La2Fe4RhB4 in Fmmm by DFT-PBEsol -> density 7.866 g/cm³, mean distance to the nearest neighbour 2.183 Å, lattice constant a 5.169 Å, lattice constant b 9.802 Å, lattice constant c 10.79 Å, mean distance from the Fe site to its 4 nearest neighbours 2.022 Å
Y3PdNiCuIn3 in P-6 by DFT-r2SCAN -> density 7.425 g/cm³, mean distance to the nearest neighbour 2.821 Å, lattice constant a 7.575 Å, lattice constant c 3.779 Å, mean distance from the In site to its 12 nearest neighbours 3.108 Å
MoIr3Pt4 in I4/mmm by DFT-r2SCAN -> density 20.22 g/cm³, mean distance to the nearest neighbour 2.734 Å, lattice constant a 3.895 Å, lattice constant c 15.72 Å, mean distance from the Ir site to its 12 nearest neighbours 2.771 Å
VW2Se4Te2 in P3m1 by r²SCAN+rVV10 -> density 7.992 g/cm³, mean distance to the nearest neighbour 2.584 Å, lattice constant a 3.380 Å, lattice constant c 20.79 Å, mean distance from the V site to its 6 nearest neighbours 2.656 Å
Ag2MgSiSeTe3 in Cm by DFT-PBEsol -> density 5.247 g/cm³, mean distance to the nearest neighbour 2.510 Å, lattice constant a 8.668 Å, lattice constant b 8.757 Å, lattice constant c 7.426 Å, β of the conventional cell 125.0 °
GaAlSbAs in Pmm2 by DFT-r2SCAN -> density 4.695 g/cm³, mean distance to the nearest neighbour 2.530 Å, lattice constant a 4.183 Å, lattice constant b 4.189 Å, lattice constant c 5.922 Å, mean distance from the Al site to its 4 nearest neighbours 2.565 Å
Cr3Si-type Nb3Si, -0.75% (001) biaxial strain by DFT-r2SCAN -> density 7.758 g/cm³, mean distance to the nearest neighbour 2.597 Å, shortest distance from Nb to its first shell of neighbours 2.492 Å, longest distance from Nb to its first shell of neighbours 3.144 Å, strain normal to the (001) plane 0.810 % [experiment: unstrained Nb3Si (hexagonal): density = 7.8 g/cm³]
Cd4SSe3 in Pmm2 by DFT-HSE06 -> density 5.314 g/cm³, mean distance to the nearest neighbour 2.606 Å, lattice constant a 4.298 Å, lattice constant b 8.603 Å, lattice constant c 6.074 Å, mean distance from the Cd site to its 4 nearest neighbours 2.633 Å
ordered In0.5Al0.5N in Pca21 by DFT-r2SCAN -> density 5.564 g/cm³, mean distance to the nearest neighbour 1.953 Å, lattice constant a 5.691 Å, lattice constant b 6.758 Å, lattice constant c 5.272 Å, mean distance from the In site to its 4 nearest neighbours 2.163 Å
CoNiAl6 in P-6m2 by DFT-r2SCAN -> density 4.179 g/cm³, mean distance to the nearest neighbour 2.417 Å, lattice constant a 4.133 Å, lattice constant c 7.507 Å, mean distance from the Ni site to its 11 nearest neighbours 2.591 Å
MnRh3O8 in R-3m by rev-vdW-DF2 -> density 5.973 g/cm³, mean distance to the nearest neighbour 1.948 Å, lattice constant a 6.034 Å, lattice constant c 13.00 Å, mean distance from the Rh site to its 6 nearest neighbours 1.997 Å
WPd2Au in R-3m by DFT-r2SCAN -> density 15.67 g/cm³, mean distance to the nearest neighbour 2.748 Å, lattice constant a 2.807 Å, lattice constant c 27.65 Å, mean distance from the W site to its 12 nearest neighbours 2.768 Å
La2Pd2O7 in Fd-3m by DFT-HSE06 -> density 7.019 g/cm³, mean distance to the nearest neighbour 2.088 Å, lattice constant a 10.45 Å, mean distance from the Pd site to its 6 nearest neighbours 2.023 Å
PdNi6Co3Sn2 in P-3m1 by DFT-PBEsol -> density 9.836 g/cm³, mean distance to the nearest neighbour 2.464 Å, lattice constant a 4.104 Å, lattice constant c 10.10 Å, mean distance from the Co site to its first shell of neighbours 2.658 Å
CuCrS2 in R3m by DFT-PBEsol -> density 4.211 g/cm³, mean distance to the nearest neighbour 2.230 Å, lattice constant a 3.734 Å, lattice constant c 17.61 Å, mean distance from the Cr site to its 4 nearest neighbours 2.272 Å [experiment: a = 3.48, c = 18.689 Å (layered rhombohedral, ordered, hexagonal setting, powder X-ray diffraction)]
Mo in I4/mmm by DFT-PBEsol -> density 10.18 g/cm³, mean distance to the nearest neighbour 2.610 Å, lattice constant a 2.610 Å, lattice constant c 4.597 Å, mean distance from the Mo site to its 12 nearest neighbours 2.835 Å [experiment: Mo (Im-3m): density = 10220 kg/m³ (>99% pure)]
Al5NAs2Bi2 in R3m by DFT-r2SCAN -> density 5.049 g/cm³, mean distance to the nearest neighbour 2.358 Å, lattice constant a 4.026 Å, lattice constant c 50.37 Å, mean distance from the Bi site to its 4 nearest neighbours 2.658 Å
ZrAgGe2 in P4/nmm by DFT-r2SCAN -> density 7.921 g/cm³, mean distance to the nearest neighbour 2.760 Å, lattice constant a 3.863 Å, lattice constant c 9.673 Å, mean distance from the Ag site to its 8 nearest neighbours 2.743 Å
CsMnF6 in R-3m by DFT-r2SCAN -> density 3.690 g/cm³, mean distance to the nearest neighbour 1.931 Å, mean distance from the Mn site to its 6 nearest neighbours 1.770 Å
Cs2NaCoC6N6 in Fm-3m, +3.6% (001) biaxial strain by DFT-HSE06 -> density 2.398 g/cm³, mean distance to the nearest neighbour 1.629 Å, shortest distance from Cs to its first shell of neighbours 3.928 Å, longest distance from Cs to its first shell of neighbours 4.100 Å, strain normal to the (001) plane -1.175 %
GaAl4N5 in Imm2 by DFT-r2SCAN -> density 3.877 g/cm³, mean distance to the nearest neighbour 1.893 Å, lattice constant a 3.108 Å, lattice constant b 15.54 Å, lattice constant c 4.392 Å, mean distance from the Ga site to its 4 nearest neighbours 1.949 Å
ScIr2Hf in Fm-3m by DFT-r2SCAN -> density 14.79 g/cm³, mean distance to the nearest neighbour 2.809 Å, lattice constant a 6.487 Å, mean distance from the Hf site to its 8 nearest neighbours 2.809 Å
PbSnSe2 in P4/mmm by DFT-r2SCAN -> density 7.064 g/cm³, mean distance to the nearest neighbour 3.050 Å, lattice constant a 4.318 Å, lattice constant c 6.101 Å, mean distance from the Se site to its 6 nearest neighbours 3.052 Å
Cu3PTe4 in I-42m by DFT-r2SCAN -> density 5.939 g/cm³, mean distance to the nearest neighbour 2.541 Å, lattice constant a 5.927 Å, lattice constant c 11.65 Å, mean distance from the P site to its 4 nearest neighbours 2.567 Å